DFT results

Task: estimate the WC result for a (11-20)-oriented surface of Al2Ga3P5 [R3m] (5.8 Å film) (remark: doubtful: it includes the strain energy of another functional's geometry).
Answer: surface energy γ 1.00 J/m2

Q: What does PET-OMAD-S (machine-learned potential) give for the (11-20) surface of Ga2AlP2As [P3m1] (5.9 Å film)?
A: The surface energy γ is 0.86 J/m2.

Q: What does HSE06 give for the (010) surface of InTe [C2/m] (6.7 Å film) (remark: doubtful: the step to a band edge, which was taken from another method's bands, may not hold here)?
A: The IP is 5.24 eV.

Task: estimate the PBE result for a (11-20)-oriented surface of NbTiCN [R3m] (7.7 Å film).
Answer: average nearest-neighbour interatomic distance 2.075 Å, film thickness t from the outermost nuclear positions 6.219 Å and shortest interatomic distance 1.988 Å

Task: estimate the PBEsol result for an aluminum-for-iridium substitution in IrTiO4 [Cmmm] (1 in 4).
Answer: average DOS within approximately ±0.4 eV of the Fermi level 0.353 states/eV per atom

Task: estimate the HSE06 result for a silicon-for-nitrogen substitution in Al4AsN3 [P-43m] (1 in 12) (remark: doubtful).
Answer: net spin magnetic moment per cell 0.000 μ_B and largest atomic spin magnetic moment 0.000 μ_B

Q: What does PBE+D3(BJ) give for an antimony-for-tellurium substitution (next to 3 Ta) in W3TaS6Te2 [P3m1] (1 in 6)?
A: The lattice constant a is 3.219 Å, the unit-cell edge length c is 25.41 Å, the ⟨d_NN⟩ (dopant site, 3-fold coordination) is 3.007 Å and the relative change in volume per atom is -0.255 %.

Task: estimate the PBE result for the (110) surface of NbWC2 [P4/mmm] (6.6 Å film).
Answer: work function 4.03 eV

Task: estimate the PBEsol result for Al5PSb4 [Imm2].
Answer: volumetric mass density 3.973 g/cm3, average nearest-neighbour interatomic distance 2.552 Å, lattice constant a 4.262 Å, unit-cell parameter b 21.33 Å, unit-cell edge length c 6.003 Å and mean nearest-neighbour (NN) distance of antimony for a coordination number of 4 2.658 Å

Task: estimate the HSE06@PBE result for SnSr2S4 [Ama2].
Answer: computed largest eigenvalue gap in the neighborhood of the Fermi level 3.463 eV and computed E_LUMO − E_HOMO 3.463 eV

Task: estimate the r2SCAN result for zinc-blende BP [F-43m].
Answer: lattice constant a 4.532 Å, volumetric mass density 2.982 g/cm3, average nearest-neighbour interatomic distance 1.962 Å and shortest interatomic distance 1.962 Å
In experiments on it, a = 4.538 Å (zinc blende, single crystal, 100 K, single-crystal XRD) and the density is 2.97 g/cm³ (cubic, theoretical density).

Q: What does PBE give for a (110)-oriented surface of CsCl-type TiCo (10.5 Å film)?
A: The work function is 4.09 eV.